Simulation summary

DFT (PBE) gives Cs<sub>4</sub>I<sub>2</sub>Pt (#65) an energy of formation of -0.9 eV/atom.
r²SCAN+rVV10 gives CuFe<sub>2</sub>S<sub>4</sub>Tl (#42) an energy of formation of -0.4 eV/atom.
DFT (r2SCAN) predicts that Fe<sub>3</sub>Ni<sub>6</sub>O<sub>16</sub>Si<sub>3</sub> (#5) has an energy of formation of -1.9 eV/atom.
r²SCAN+U+rVV10 predicts that Cl<sub>7</sub>CsTi<sub>2</sub> (#141) has an energy of formation of -2.0 eV/atom.
r²SCAN+rVV10 gives Br<sub>6</sub>CdMo (#149) an energy of formation of -0.8 eV/atom.
r²SCANh gives rocksaline MgN<sub>2</sub>W an energy of formation of -1.1 eV/atom.
r²SCAN+rVV10 predicts that TlAu3S2 (R-3m) has an energy of formation of -0.2 eV/atom.
DFT (r2SCAN) gives Ba<sub>5</sub>CdSn<sub>3</sub> (#193) an energy of formation of -0.6 eV/atom.
DFT (PBE) gives CoSc<sub>2</sub> (#140) an energy of formation of -0.3 eV/atom. In experiments on it, the formation enthalpy is -80.09 kJ/mol (powder, direct synthesis calorimetry).
r²SCAN+D4 predicts that PSI3 (P21/m) has an energy of formation of -0.1 eV/atom.
DFT (r2SCAN) gives AsCoCuO<sub>5</sub> (#15) an energy of formation of -1.1 eV/atom.
DFT (r2SCAN) predicts that BrNbSe (#12) has an energy of formation of -1.1 eV/atom.
r²SCAN+rVV10 gives PO2 (Cmc21) an energy of formation of -2.0 eV/atom.
r²SCAN+rVV10 gives BCNa (#160) an energy of formation of 0.0 eV/atom.
DFT (r2SCAN) predicts that O<sub>2</sub>Pb<sub>3</sub>S (#139) has an energy of formation of -0.9 eV/atom.
r²SCAN+rVV10 predicts that KH2AsO4 (Cc) has an energy of formation of -1.5 eV/atom. Measurements on KH2AsO4 (I-42d) find a formation enthalpy of -271.5 kcal/mol (298 K).